First-principles data

Task: estimate the r2SCAN+D3(BJ) result for PtSnTe3S (space group P3m1, trigonal) (-1% [11-20] uniaxial strain) (remark: without LO-TO splitting).
Answer: ω_max(Γ) 253 cm-1

Q: What does rVV10 give for Zr3S3SeTe2 (space group P31m) (remark: without LO-TO splitting)?
A: The ω_max(Γ) is 284 cm-1.

Task: estimate the r2SCAN result for CsLuSeTe (space group R3m) (remark: without LO-TO splitting).
Answer: ω_max(Γ) 160 cm-1

Q: What does PBEsol give for AlGa3SbAs3 (space group Pm, monoclinic) (remark: without LO-TO splitting)?
A: The ω_max(Γ) is 335 cm-1.

Task: estimate the PBEsol result for Sc3In3Ga2N8 (space group P2/m) (+2.4% biaxial strain in the (010) plane) (remark: without LO-TO splitting).
Answer: ω_max(Γ) 599 cm-1

Q: What does PBEsol give for Ir2Cu (space group I4/mmm) (remark: without LO-TO splitting)?
A: The ω_max(Γ) is 234 cm-1.

Task: estimate the PBEsol result for Ga3P2Sb (space group I-4m2, tetragonal) (remark: without LO-TO splitting).
Answer: ω_max(Γ) 344 cm-1
Measurements on Ga3P2Sb (alloy, F-43m) find a highest zone-centre phonon of 335 cm⁻¹ (film, Raman scattering).

Task: estimate the PBEsol result for Rb2K2BeAsP (space group R3m) (-2% uniaxial strain along [11-20]) (remark: without LO-TO splitting).
Answer: ω_max(Γ) 823 cm-1

Q: What does PBEsol give for CdZn4S2Te3 (space group R3m) (+1.6% biaxial strain in the (10-10) plane, other dimensions held) (remark: without LO-TO splitting)?
A: The ω_max(Γ) is 306 cm-1.

Q: What does PBEsol give for TaRu3Ge2 (space group P4/mmm) (+1.6% uniaxial strain along [001]) (remark: without LO-TO splitting)?
A: The ω_max(Γ) is 253 cm-1.

Task: estimate the MACE-MPA-0 (machine-learned potential) result for WRu2Ni (space group P4/mmm, tetragonal) (remark: without LO-TO splitting).
Answer: ω_max(Γ) 206 cm-1

Task: estimate the HSE06+D3(BJ) result for GaSe (space group P6_3/mmc, hexagonal) (using the GaS cell parameters) (remark: without LO-TO splitting).
Answer: ω_max(Γ) 346 cm-1
Measurements on unstrained GaSe (hexagonal layered (beta), P63/mmc) find a highest zone-centre phonon of 306.4 cm⁻¹ (single crystal, Raman scattering).

Q: What does r2SCAN give for ordered Mg0.25Cd0.75S (space group P-43m, cubic) (-2.4% (001) biaxial strain, out-of-plane dimension fixed) (remark: without LO-TO splitting)?
A: The ω_max(Γ) is 366 cm-1.

Task: estimate the PBEsol result for Ca2Cu3 (space group Immm) (remark: without LO-TO splitting).
Answer: ω_max(Γ) 217 cm-1

Task: estimate the HISS result for Ta2NbSn2 (space group P4/mbm, tetragonal) (remark: without LO-TO splitting).
Answer: ω_max(Γ) 265 cm-1

Q: What does PBEsol0 give for MoSbF6 (space group R-3) (remark: doubtful: it relaxed to a cell whose proportions differ from the given one's by over 8%; without LO-TO splitting)?
A: The ω_max(Γ) is 599 cm-1.

Q: What does SG4 give for Zn2Sn2As3Sb (space group C2, monoclinic) (biaxially strained by -2.4% in the (001) plane) (remark: without LO-TO splitting)?
A: The ω_max(Γ) is 246 cm-1.

Task: estimate the HSE06 result for NiCu2Sn2 (space group P-6m2, hexagonal) (remark: without LO-TO splitting).
Answer: ω_max(Γ) 236 cm-1

Q: What does HSE06 give for Al4GeHfO10 (space group Amm2, orthorhombic) (at 2.5 GPa) (remark: without LO-TO splitting)?
A: The ω_max(Γ) is 913 cm-1.

Q: What does PBEsol give for MgRuPd2 (space group P4/mmm, tetragonal) (remark: without LO-TO splitting)?
A: The ω_max(Γ) is 302 cm-1.

Task: estimate the HSE06 result for Au4SiP (space group R-3m, rhombohedral) (remark: without LO-TO splitting).
Answer: ω_max(Γ) 280 cm-1

Task: estimate the SevenNet-0 (machine-learned potential) result for ZrTi5O3 (space group P31m, trigonal) (remark: without LO-TO splitting).
Answer: ω_max(Γ) 423 cm-1

Q: What does PBEsol give for Ag2CoAl3 (space group P4/mmm, tetragonal) (remark: without LO-TO splitting)?
A: The ω_max(Γ) is 362 cm-1.

Task: estimate the LDA result for Ca3AlO (space group Pm-3m, cubic) (ε = +1% along [110], all other strain components zero) (remark: without LO-TO splitting).
Answer: ω_max(Γ) 307 cm-1

Q: What does PBEsol give for Co3Ge2 (space group R-3m, rhombohedral) (remark: without LO-TO splitting)?
A: The ω_max(Γ) is 370 cm-1.

Q: What does LDA give for PtF2Br2 (space group Cmmm) (remark: without LO-TO splitting)?
A: The ω_max(Γ) is 551 cm-1.

Task: estimate the r2SCAN result for Y2HfTi3Ir4 (space group C222, orthorhombic) (+1.6% [100] uniaxial strain) (remark: without LO-TO splitting).
Answer: ω_max(Γ) 321 cm-1

Task: estimate the HSE06 result for LaAgOSe (space group P4/nmm, tetragonal) (-1% [001] uniaxial strain) (remark: without LO-TO splitting).
Answer: ω_max(Γ) 439 cm-1

Task: estimate the PBEsol result for FeMn3B2 (space group Fmm2) (+1% biaxial strain in the (001) plane) (remark: without LO-TO splitting).
Answer: ω_max(Γ) 628 cm-1

Task: estimate the SevenNet-l3i5 (machine-learned potential) result for La2Fe2Al2C (space group C2/m, monoclinic) (biaxially strained by +0.8% in the (001) plane) (remark: without LO-TO splitting).
Answer: ω_max(Γ) 830 cm-1

Q: What does r2SCAN give for Cd2ZnS2Se (space group Imm2) (remark: without LO-TO splitting)?
A: The ω_max(Γ) is 305 cm-1.

Task: estimate the MACE-MPA-0 (machine-learned potential) result for Ni2Ag3 (space group R-3m, rhombohedral) (remark: without LO-TO splitting).
Answer: ω_max(Γ) 202 cm-1